Simulation summary

RbTaF6 (R-3m) was studied in r2SCAN, where its average volume per atom equals 17 A^3/atom.
LaIrPb2 (Cmcm) was studied in PET-OMat-S (machine-learned potential), where its average volume per atom equals 28 A^3/atom.
Within PET-OMat-S (machine-learned potential), CoIr6Al (P4/mmm) is found to have an average volume per atom of 14 A^3/atom.
CuAu-ordered InGaSb2 was studied in PBEsol, where its average volume per atom equals 32 A^3/atom.
tetragonal perovskite SrSnO3 was studied in N12, where its average volume per atom equals 13 A^3/atom. Measurements on SrSnO3 (Pnma) find a volume of 13.07 Å³/atom (diffraction).
Within HSEsol+SOC, AgInGa5 (P4/mmm) (-2.4% biaxial strain in the (110) plane) is found to have an average volume per atom of 19 A^3/atom.
Within PBEsol0+SOC, K2TiWN4 (I-4) is found to have an average volume per atom of 17 A^3/atom.
Ta3Nb4Co6 (R-3m) (-0.75% biaxial strain in the (0001) plane) was studied in PBEsol, where its average volume per atom equals 14 A^3/atom.
Ge3ZnS4 (R-3m) was studied in r2SCAN, where its average volume per atom equals 19 A^3/atom.
Within SG4, ZnY2Pd3 (P4/mmm) (-2% biaxial strain in the (001) plane) is found to have an average volume per atom of 18 A^3/atom.
CoIn3 (P42/mnm) (-0.8% biaxial strain in the (100) plane) was studied in PET-MAD-S 1.6 (machine-learned potential), where its average volume per atom equals 20 A^3/atom. As measured, unstrained CoIn3 (P42/mnm) has a volume of 20.70 Å³/atom (diffraction).
Ti3W2Rh (I4/mmm) (I4/mmm order with 67% unlike pairs) was studied in PBEsol, where its average volume per atom equals 15 A^3/atom.